Computed values

| Formula | Space group | Case | lab value | Functional | Remark | Magnetization M [μ_B/atom] |
|---|---|---|---|---|---|---|
| Hf<sub>2</sub>TiMnAl<sub>3</sub> | P6mm | uniaxially strained by +2% along [11-20], zero transverse strain | - | r2SCAN meta-GGA | doubtful | 0.3 |
| Heusler Co<sub>2</sub>FeSi | - | (001) biaxial strain, ε = +2.25% | unstrained Co2FeSi (Fm-3m): saturation moment per atom 1.48 μB (1.8 K, SQUID magnetometry) | rSCAN | - | 1.5 |
| RuTiAl | I4mm | shear strain of +2.25% between the [110] and [001] directions | - | PBEsol+SOC | - | 0.2 |
| FeZn | Pm-3m | - | - | r2SCAN meta-GGA | - | 1.4 |
| tetragonal CGa<sub>2</sub>Mn<sub>2</sub>Y | P4/mmm | uniaxially strained by -3% along [100], zero transverse strain | - | HISS | - | 1.0 |
| Mn2Ge | P63/mmc | +1% biaxial strain in the (0001) plane | - | rev-vdW-DF2 | - | 1.4 |
| Fe<sub>2</sub>CoSn | F-43m | - | - | DFT-LDA | - | 1.5 |
| K2MnI5Br | I4mm | on the lattice of Rb2MnI5Br | - | r2SCAN meta-GGA | - | 0.3 |